Pr2Ge2O7 (space group Fd-3m)
functional: r2SCAN meta-GGA
modulus of rigidity (G): 102 GPa
tensile modulus: 262 GPa

Y3Zr2Sn2Sb (space group Cmcm)
functional: r2SCAN meta-GGA
modulus of rigidity (G): 53 GPa
tensile modulus: 132 GPa

NbV2O6 (space group P42/mnm)
functional: r2SCAN meta-GGA
modulus of rigidity (G): 109 GPa
tensile modulus: 283 GPa

Y3CuO6 (space group P-1)
functional: r2SCAN+U
modulus of rigidity (G): 68 GPa
tensile modulus: 178 GPa

LiPd3H4 (space group Pm-3m)
functional: r2SCAN meta-GGA
modulus of rigidity (G): 47 GPa
tensile modulus: 127 GPa

NaPd3O4 (space group Pmmm)
functional: r2SCAN meta-GGA
modulus of rigidity (G): 45 GPa
tensile modulus: 119 GPa

Ti5Pt2Cu3In3Sn2 (space group Cm)
functional: r2SCAN meta-GGA
modulus of rigidity (G): 59 GPa
tensile modulus: 153 GPa

CaSnN2 (space group R-3m)
functional: r2SCAN+rVV10
modulus of rigidity (G): 106 GPa
tensile modulus: 262 GPa

lepidocrocite (iron(III) oxyhydroxide) (space group Cmc2_1)
functional: r2SCAN+U
modulus of rigidity (G): 51 GPa
tensile modulus: 130 GPa

ilmenite nickel titanium trioxide (space group R-3)
functional: r2SCAN+U
modulus of rigidity (G): 92 GPa
tensile modulus: 240 GPa

LaLu(BO3)2 (space group R-3)
functional: r2SCAN meta-GGA
modulus of rigidity (G): 48 GPa
tensile modulus: 129 GPa

pyrite FeS2 (space group Pa-3)
functional: r2SCAN meta-GGA
modulus of rigidity (G): 145 GPa
tensile modulus: 331 GPa
observed: shear modulus 125.7 GPa (295 K, Voigt-Reuss-Hill average of measured elastic constants), Young's modulus 286.8 GPa (pyrite, 298 K, average value)

RbHf6Ti9C12O6 (space group P-31m)
functional: r2SCAN meta-GGA
modulus of rigidity (G): 61 GPa
tensile modulus: 154 GPa

Ge2TaNb3Te8 (space group P1)
functional: r2SCAN+rVV10
modulus of rigidity (G): 26 GPa
tensile modulus: 64 GPa

Bi2Se2S (space group R-3m)
functional: r2SCAN+D4
modulus of rigidity (G): 19 GPa
tensile modulus: 48 GPa

CdIn2GeN4 (space group I-4)
functional: r2SCAN+rVV10
modulus of rigidity (G): 62 GPa
tensile modulus: 164 GPa